First-principles data

Crystal; Symmetry; Case; observed; Method; Remark; Result
Hf2WAl3; R-3m; +3% uniaxial strain along [0001]; -; LDA (VWN); -; density of electronic states g(E) within roughly 0.2 eV on either side of the Fermi level 0.679 states/eV per atom
orthorhombic BiVO4; -; -; volume = 13.51 Å³/atom (diffraction); r²SCAN+D3(BJ); -; mean atomic volume 13.1 Å3/atom
graphite (C); No. 194; -; highest zone-centre phonon = 1588 cm⁻¹ (graphite, E2u intralayer mode, IR active, infrared reflectance); rVV10; "doubtful: the differences between the cells may be largely numerical noise or rounding; without LO-TO splitting"; ω_max(Γ) 1560 1/cm
Ag2PbO2; No. 15; (010) biaxial strain, ε = -1.2%; -; PBEsol; -; total (electronic + ionic) dielectric constant 13.3
BeHg3S4; No. 121; (001) biaxial strain, ε = -0.5%; -; GW (G₀W₀@r²SCAN); -; computed E_g (direct) 1.315 eV
CaZrSiGeO7; P1; -; -; MACE-MPA-0 (machine-learned potential); -; Debye temperature from elastic constants 530.7 K
TiZrNi; No. 107; -; -; PBEsol; -; Debye temperature from elastic constants 340.6 K
Cu3AsS4; P-43m; +2.4% biaxial strain in the (001) plane; unstrained Cu3AsS4 (Pmn21): smallest direct gap = 1.44 eV (optical and photocurrent spectra); HSE06; doubtful; computed E_g (direct) 0.796 eV
Sr4HfPbO8; No. 10; [001], [010] shear strain component = +6.75%; -; HSE06; -; computed band gap 3.38 eV
IrPt2Fe; No. 47; -; -; PET-OMat-S (machine-learned potential); not the ground state; wavenumber of the lowest-lying optical phonon at the Brillouin zone centre (negative if imaginary) 87.37 1/cm
TiF; No. 166; (0001) biaxial strain, ε = -2%; -; rVV10; -; mean atomic volume 13.1 Å3/atom
TiTaGe; No. 129; -; -; r2SCAN; -; mean atomic volume 16.1 Å3/atom
YTi2Ge2; No. 139; -; -; PET-OMat-S (machine-learned potential); -; "single-crystal elastic constant C44 62.43 GPa; VRH Poisson's ratio 0.284; speed of sound (longitudinal, polycrystalline) 5.307 km/s; speed of sound (shear waves, polycrystal) 2.914 km/s; Debye temperature from elastic constants 360.4 K"
Ta8Cd; No. 139; -; -; PET-OMat-S (machine-learned potential); -; mean atomic volume 18.5 Å3/atom
W2Mo2S7Se; No. 156; (0001) biaxial strain, ε = +0.75%; -; r²SCAN+D3(BJ); -; mean atomic volume 18.5 Å3/atom
SrSeO4; I41/a; -2.25% biaxial strain in the (001) plane; -; r²SCAN+D4; -; "E_strain 7.195 meV/atom; average in-plane stress (tensile positive) -3.860 GPa"